Calculated properties

Co4GeSi3 (R3) | PBEsol | a-axis lattice constant 6.256 Å | lattice constant c 7.712 Å | theoretical density 7.483 g/cm^3 | mean nearest-neighbour (NN) spacing 2.313 Å | minimum distance from Ge to its nearest neighbors 2.347 Å | longest Ge–X distance (X = first-shell neighbor) 2.756 Å
orthorhombic nickel monosilicide (Pnma) | LDA | a-axis lattice constant 5.041 Å | unit cell dimension b 3.348 Å | lattice constant c 5.462 Å | theoretical density 6.253 g/cm^3 | mean nearest-neighbour (NN) spacing 2.243 Å | minimum distance from Si to its nearest neighbors 2.243 Å; vs experiment: a = 5.178, b = 3.331 Å (orthorhombic Pnma, Pnma setting, powder XRD, on the paper's own axes), density = 5.92 g/cm³
Bi2Sb4Te9, atomically thin sheet | PBE | a-axis lattice constant 4.348 Å | unit cell dimension b 22.64 Å | mean nearest-neighbour (NN) spacing 3.054 Å | vertical height h between the lowest and highest atoms 7.534 Å | minimum distance from Bi to its nearest neighbors 3.087 Å | longest Bi–X distance (X = first-shell neighbor) 3.260 Å
CdSc2SnO6 (P-6m2), at 6 GPa | r2SCAN | a-axis lattice constant 3.505 Å | lattice constant c 11.88 Å | theoretical density 5.476 g/cm^3 | mean nearest-neighbour (NN) spacing 2.024 Å | minimum distance from Sc to its nearest neighbors 2.085 Å | longest Sc–X distance (X = first-shell neighbor) 2.349 Å
tetragonal Cs2Pb2Cl3I3 (P-4m2) | PBE | a-axis lattice constant 6.098 Å | lattice constant c 12.25 Å | theoretical density 4.255 g/cm^3 | mean nearest-neighbour (NN) spacing 3.220 Å
monoclinic GaAl3As4 (P2/m), +1% biaxial strain parallel to (100) | PBE | a-axis lattice constant 6.028 Å | unit cell dimension b 3.839 Å | lattice constant c 6.642 Å | theoretical density 4.866 g/cm^3 | mean nearest-neighbour (NN) spacing 2.657 Å | minimum distance from As to its nearest neighbors 2.634 Å
trigonal Nb4CNS2 (P-3m1) | PBE | a-axis lattice constant 3.322 Å | lattice constant c 11.49 Å | theoretical density 6.981 g/cm^3 | mean nearest-neighbour (NN) spacing 2.305 Å | minimum distance from S to its nearest neighbors 2.625 Å | longest S–X distance (X = first-shell neighbor) 2.636 Å
tetragonal Hf2Ta3Nb2C7 (I4mm), -2% biaxial strain parallel to (001) | PBEsol | a-axis lattice constant 3.109 Å | lattice constant c 31.62 Å | theoretical density 12.71 g/cm^3 | mean nearest-neighbour (NN) spacing 2.199 Å | minimum distance from Hf to its nearest neighbors 2.199 Å | longest Hf–X distance (X = first-shell neighbor) 2.309 Å
YAgSTe (Pmm2), -2% biaxial strain in the (001) plane | r2SCAN | a-axis lattice constant 4.337 Å | unit cell dimension b 5.053 Å | lattice constant c 4.634 Å | theoretical density 5.827 g/cm^3 | mean nearest-neighbour (NN) spacing 2.657 Å | minimum distance from Ag to its nearest neighbors 2.586 Å
rhombohedral YScO3 (yttrium scandate) (R-3c), at a pressure of 3 GPa | r2SCAN | a-axis lattice constant 5.623 Å | lattice constant c 13.48 Å | theoretical density 4.909 g/cm^3 | mean nearest-neighbour (NN) spacing 2.094 Å | minimum distance from O to its nearest neighbors 2.073 Å | longest O–X distance (X = first-shell neighbor) 2.177 Å; vs experiment: YScO3 (perovskite, Pnma) at ambient pressure: density = 4.931 g/cm³ (from unit-cell volume)
hexagonal BaSrPt2O6 (P-6m2), at a pressure of 5 GPa | r2SCAN | a-axis lattice constant 5.460 Å | lattice constant c 5.439 Å | theoretical density 8.408 g/cm^3 | mean nearest-neighbour (NN) spacing 2.169 Å | minimum distance from Sr to its nearest neighbors 2.731 Å | longest Sr–X distance (X = first-shell neighbor) 2.731 Å
monoclinic W3Ag (P2/m) | PBE | a-axis lattice constant 2.701 Å | unit cell dimension b 4.551 Å | lattice constant c 5.448 Å | theoretical density 16.64 g/cm^3 | mean nearest-neighbour (NN) spacing 2.701 Å | angle β between the conventional lattice vectors a and c 100.7 deg